Computed values

## CuBiS2 (copper bismuth sulfide) (space group R-3m, #166), (11-20)-oriented surface, 10.4-Å-thick slab
DFT (r2SCAN) results
electron affinity: 4.17 eV

## HfS3 (hafnium trisulfide) (space group P2_1/m, #11)
DFT (PBEsol) results
remark: doubtful: it includes the strain energy of another functional's geometry
formation energy: -1.33 eV per atom

## RbLaSiC4N8 (space group I-4), neutral N vacancy (3-fold site), 30-atom cell
DFT (PBEsol) results
net spin moment of the cell: 1 μB
largest spin moment on one atom: 0.158 μB

## Au5Ag7 intermetallic (space group Pmm2, #25), neutral native Au interstitial, 36-atom cell, Ag-rich growth conditions
PET-OMAD-S (machine-learned potential) results
formation energy: 4.05 eV

## Ca3ScAu4 intermetallic (space group P4/mmm, #123), Ga replacing Au (14-fold site), 1 out of 16
DFT (r2SCAN) results
mean distance from the doped site to its 14 nearest neighbours: 3.323 Å
change in volume per atom: 0.222 %

## La3PdCu3 intermetallic (space group Imm2, #44)
DFT (PBEsol) results
density of states within about 0.4 eV of the Fermi level: 0.848 states/eV per atom

## wurtzite-derived Zn2PN3, As replacing P, 1 out of 6
r2SCAN+D3(BJ)-ATM results
calculated widest gap near the Fermi level: 2.928 eV
calculated gap between filled and empty levels: 2.928 eV
experiment: Zn2PN3 (Cmc21): optical gap = 3.7 eV (at an unstated temperature, by diffuse reflectance spectroscopy, on a powder)

## TiMo2Ga2 (space group P4/mbm), (100) surface, 13.3 Å film
r2SCAN+SOC results
work function: 4.28 eV

## Zr3Fe2Au (space group P4/mmm), (101) surface, 5.9 Å film
DFT (r2SCAN) results
remark: doubtful: it includes the strain energy of another functional's geometry
surface energy: 1.91 J/m²

## Fe3CoNi4 intermetallic (space group R3m, #160), Cu replacing Ni (site 3 of 4), 6.25% Cu substitution
DFT (r2SCAN) results
density of states within about 0.4 eV of the Fermi level: 0.859 states/eV per atom
spin polarisation near the Fermi level: -69.24 %
net spin moment of the cell: 49.66 μB
largest spin moment on one atom: 2.798 μB

## CaAuSb (calcium gold antimonide) (space group P6_3mc, #186), (11-20)-oriented surface, 9.3-Å-thick slab
TASK results
calculated band gap: 0.66 eV

## TaMoCuAl8 intermetallic (space group Cm, #8), neutral Al monovacancy (next to 8 Al, 2 Mo and 2 Ta), 33-site supercell
SG4 results
remark: doubtful: the average over energy may be far from the value at the Fermi level itself, and can even change the other way
density of states within about 0.4 eV of the Fermi level: 0.328 states/eV per atom

## V2ReMoS8 (vanadium rhenium molybdenum sulfide) (space group Pmm2, #25), neutral S monovacancy (next to 2 Re and 1 V), 24-site supercell
r2SCAN+rVV10 results
density of states within about 0.4 eV of the Fermi level: 0.369 states/eV per atom

## CoPtGe4 (cobalt platinum germanide) (space group R-3m, #166), (11-20)-oriented surface, 8.1-Å-thick slab
DFT (r2SCAN) results
mean distance to the nearest neighbour: 2.415 Å
distance between the film's outermost nuclei: 6.336 Å
shortest distance between two atoms: 2.344 Å

## YZr5N6 (yttrium zirconium nitride) (space group C2/m, #12), (010)-oriented surface, 4.9-Å-thick slab
hybrid DFT (HSE06) results
calculated band gap: 0.00 eV

## Mo5Ir4Ni intermetallic (space group P4/mmm, #123), (101)-oriented surface, 10.8-Å-thick slab
DFT (r2SCAN) results
work function: 4.40 eV